Calculated properties

formula & symmetry & system & expt. & theory & remark & result \\
\hline
V2Cd2O7 & C2/m & biaxial ε∥ = -2.4%, (001) plane & unstrained V2Cd2O7 (P-1): volume = 12.79 Å³/atom (296 K, diffraction) & DFT (r2SCAN) & - & mean atomic volume 13.9 Å³ per atom \\
NaAsNF & R3m & - & - & PBE+D3(BJ) & - & static dielectric constant κ 12.9 \\
Cd3Zn2Se4Te & Cm & - & - & DFT-PBE & - & length of lattice vector a 14.22 Å; b 4.312 Å; unit-cell edge length c 10.58 Å; D_calc 5.337 g/cm^3; ⟨dNN⟩ 2.582 Å; angle β between the conventional lattice vectors a and c 119.0 ° \\
MnCd4S5 & R3m & biaxial ε∥ = -3%, (0001) plane & - & DFT (LDA) & - & magnetization M 0.50 Bohr magnetons per atom \\
InLa3 & P6_3/mmc & biaxial ε∥ = -3.6%, (10-10) plane & - & DFT-PBEsol & - & unit-cell edge length c 5.359 Å; D_calc 7.417 g/cm^3; ⟨dNN⟩ 3.212 Å; d_min(La–first shell) 3.150 Å; longest La bond length in the first coordination shell 3.878 Å; perpendicular strain ε⊥ along the (10-10) normal 3.921 % \\
MnCdTe2 & Cm & +1.5% uniaxial deformation along [100] & - & DFT-PBEsol & - & longest Mn bond length in the first coordination shell 2.704 Å; average transverse strain -0.512 % \\
Pb3GeSSe2Te & - & 2D sheet, uniaxially strained by +0.75% along a shortest lattice vector & - & GLLB-SC & - & conduction-band effective mass 0.16 m_0 \\
hexagonal Laves phase Fe2Ti & - & biaxial ε∥ = -2.4%, (0001) plane & - & DFT-PBEsol & - & magnetization M 0.22 Bohr magnetons per atom \\
PtMn & P4/mmm & - & - & DFT-PBEsol & not the ground state & magnetization M 2.12 Bohr magnetons per atom \\
SnCuIn2 & Fm-3m & - & - & MACE-MPA-0 (machine-learned potential) & - & mean atomic volume 23.6 Å³ per atom \\
HgSrPI & Pmm2 & - & - & DFT-PBE & - & bulk modulus 21 GPa \\
EuPdGa3 & Cmcm & - & - & PBE+U & - & maximum site-projected spin moment 6.720 μ_B \\